Computed values

Crystal & Space group & Theory & Result & measured \\
\hline
monoclinic BaGeI4 & P2/c, no. 13 & r2SCAN+rVV10 & ΔE_f -1.15 eV/atom & - \\
tetragonal BaPb2S3 & I4/mmm, no. 139 & hybrid DFT (HSE06) & average volume per atom 28.8 Å3/atom & - \\
cubic Ni3PbN & Pm-3m, no. 221 & DFT (r2SCAN) & density ρ 10.94 g/cm3; atomisation energy per atom 4.19 eV/atom; total density of states (TDOS) at E_F 0.918 per eV per atom & - \\
H5IO3 & Pc & r2SCAN+D4 & electric field gradient V_zz at the I site 192.57 10²¹ V/m²; η_Q(I) 0.01; highest ¹²⁷I nuclear quadrupole resonance (NQR) frequency 961.0 MHz & - \\
Zn2ScInS4 & R-3m & r2SCAN+rVV10 & calculated direct band gap 1.93 eV & - \\
tetragonal SrCaBeN2 & P4/mmm, no. 123 & DFT (r2SCAN) & calculated E_P at the smallest direct gap 0.00 eV & - \\
Ag3Sb2Br9 & P3 & DFT (r2SCAN) & net spin moment 0.00 μB per atom & - \\
bcc Ba & - & DFT (r2SCAN) & average volume per atom 65.0 Å3/atom & volume 62.50 Å³/atom (5 K, diffraction) \\
cubic LuAu2Al & Fm-3m, no. 225 & DFT (r2SCAN) & ΔE_f -0.72 eV/atom & - \\
HfNI & P21/m & derived from perturbation theory for the dielectric response (r2SCAN) & in-plane birefringence Δn 0.293 & - \\
orthorhombic LiMgN & - & DFT (r2SCAN) & net spin moment 0.00 μB per atom & - \\
C40 VSi2 & P6222, no. 180 & DFT (r2SCAN) & hyperbolic window width ΔE 0.00 eV; chroma 5; L* colour parameter 76; a* (redness/greenness) 0.00; CIELAB b* 5; lowest plasma energy ħω_p over all polarisations 2.38 eV & - \\